Computed values

orthorhombic GaAl₂P₂As [Imm2, No. 44], (010) face, 9.8 Å film by DFT-r2SCAN => electron affinity χ 4.5 eV
HfSiC2 [R3m], (11-20) surface, 9.9 Å film by DFT-PBEsol => electron affinity χ 3.0 eV
α-GeSe, free-standing 2D crystal, 2 layers by rev-vdW-DF2 => electron affinity χ 3.7 eV; vs observed: GeSe (Pnma): electron affinity = 4.27 eV (ionisation energy less the band gap)
CdI2-type MgCl₂, free-standing 2D crystal, 2 layers by HSE06@PBE => electron affinity χ 1.9 eV